First-principles data

Ti3FeRbO8 (Cm) by DFT-r2SCAN → net magnetic moment 0.00 μB/atom
Mg2NiOF4 (Cmc21) by PBE+U → net magnetic moment 0.25 μB/atom
BiAgEu (P6_3/mmc), +2% biaxial strain in the (0001) plane by rSCAN → net magnetic moment 2.33 μB/atom
AlCu2Co2 (Imm2), -0.5% uniaxial strain along [100] by WC → net magnetic moment 0.51 μB/atom
FePtPd6 (P4/mmm) by DFT (LDA) → net magnetic moment 0.59 μB/atom
Ir4CuFeSe8 (F-43m) by DFT-PBE (remark: not the ground state) → net magnetic moment 0.29 μB/atom
CrNaSe2 (R-3m), +4.5% shear strain between [0001] and [1-100] by PW91 → net magnetic moment 0.75 μB/atom; vs measured: unstrained CrNaSe2 (R-3m): saturation moment per atom 0.75 μB (single crystal, in a saturating field, 2 K, SQUID magnetometry)
VNbSe4 (Cmmm) by DFT-r2SCAN → net magnetic moment 0.28 μB/atom
WReSSe3 (P3m1), at 1 GPa by DFT-PBEsol → net magnetic moment 0.00 μB/atom
Ti3VO8 (Cm), -2% biaxial strain in the (001) plane by DFT (LDA) → net magnetic moment 0.08 μB/atom
GaMnCu2Se4 (I-4), -0.8% biaxial strain in the (001) plane by DFT-PBEsol → net magnetic moment 0.50 μB/atom
Ni3CuO2F6 (P2_1/c) by PBE+U → net magnetic moment 0.54 μB/atom
MnSrSbF (P4/nmm), +1.5% biaxial strain in the (001) plane, other dimensions held by DFT-r2SCAN → net magnetic moment 0.00 μB/atom
D022 Ni3Cr, at 6 GPa by PW91 → net magnetic moment 0.29 μB/atom
CuCl2, sheet, +3% uniaxial strain in its plane, at right angles to a shortest lattice vector by DFT-PBE (remark: doubtful) → net magnetic moment 0.04 μB/atom
MoVSnSe6 (P3m1) by rev-vdW-DF2 → net magnetic moment 0.12 μB/atom
MnLaSi (P4/nmm), spins alternating (001) planes by DFT (LDA) → net magnetic moment 0.00 μB/atom; vs measured: MnLaSi (PbFCl type, P4/nmm): saturation moment per atom 0.08 μB
Mn3Cu9Eu2As7 (Pm) by PBE+U → net magnetic moment 0.47 μB/atom
Sr3InFeO6 (R-3c) by DFT-r2SCAN → net magnetic moment 0.00 μB/atom
PdPtCo2 (Pmmm), spins alternating (110) planes by DFT-PBE → net magnetic moment 0.00 μB/atom
V2SeTe (P-6m2) by AM05 (remark: not the ground state) → net magnetic moment 0.99 μB/atom
VIn2Ni3O8 (R-3m) by PBE+U → net magnetic moment 0.50 μB/atom
CoMnEuAs2 (I-4m2) by DFT-PBEsol → net magnetic moment 1.37 μB/atom
Fe7Co6Ni (P2/m), +1% biaxial strain in the (001) plane by revPBE → net magnetic moment 2.23 μB/atom